Calculated properties

Experiment gives SeO2 (P42/mbc) at ambient pressure a refractive index of 1.76 (at 589 nm). rev-vdW-DF2 gives alpha-SeO2 (pressure: 3 GPa) an onset of the high-absorption region (α ≥ 10/μm) of 3.718 eV, a reflectance (589 nm) of 17.48 %, an optical constant n at 589 nm of 2.437, a k (589 nm) of 0.000, an optical constant n at 193 nm of 1.718 and a k (193 nm) of 1.590.
r2SCAN+D3(BJ) predicts that 3R-Ta2CS2 (R-3m) (+3% biaxial strain in the (0001) plane, other dimensions held) has an electronic density of states near the Fermi level (within about 0.2 eV) of 0.274 states/eV per atom, an E_strain of 30.99 meV/atom and a mean in-plane stress σ∥ (positive = tensile) of 9.960 GPa.
Experiment gives unstrained Li6UO6 (R-3m) a volume of 11.35 Å³/atom (diffraction). PBEsol+U+SOC predicts that Li6UO6 (R-3m, #166) ((0001)-plane biaxial strain: +2%) has a volume of 11.8 Å³/atom.
r2SCAN+rVV10 predicts that Ge3NO4F3 (R3, #146) has a hole eff. mass (directional harmonic avg.) of 3.713 m0.
GGA-PBEsol predicts that β-MgMoO4 (C2/m, #12) (under uniaxial strain of +3% in the [100] direction) has an E_strain of 3.597 meV/atom and an applied uniaxial stress (σ > 0 for tension) of 3.042 GPa.
GGA-PBEsol predicts that KNaMnCl6 (C2) (spins 120° spiral) has a magnetic moment per atom of 0.00 μ_B/atom.
GGA-PBEsol predicts that La4PSbAs2 (Cmmm, #65) has an electronic density of states near the Fermi level (within about 0.2 eV) of 0.130 states/eV per atom.
GGA-PBEsol predicts that NbMoSi3C5 (R3m, #160) has a formation energy of 0.13 eV per atom.
r²SCAN predicts that GdSbSO2 (Cm, #8) has a magnetic moment per atom of 1.40 μ_B/atom.
HSE predicts that BaSrRhH5 (Imm2) (+2.4% uniaxial strain along [100], other dimensions held) has an effective mass of electrons of 0.64 m0.
r²SCAN gives CaPb2Te3 (C2/m, #12) an effective mass of electrons of 0.19 m0.
r²SCAN predicts that FeSnPb (Ima2) (no spin) has a unit-cell parameter a of 5.528 Å, a b lattice parameter of 6.475 Å, a c-axis lattice parameter of 6.463 Å, a theoretical density of 10.96 g cm⁻³ and a mean nearest-neighbour (NN) spacing of 2.748 Å.
GGA-PBEsol gives Au2Cu4Sn3 (C2/m, #12) a volume of 17.5 Å³/atom.
GGA-PBEsol gives GdSn3 (P4/mmm, #123) (under uniaxial strain of -1.5% in the [110] direction) an average lateral strain of 0.515 %.
TM predicts that In5BN5Sb (Cm, #8) has an electronic density of states near the Fermi level (within about 0.4 eV) of 0.162 states/eV per atom.
r2SCAN-L predicts that Ti4Mn3Rh (P4/mmm) (remark: doubtful: it includes the strain energy of another functional's geometry) has a formation energy of -0.42 eV per atom.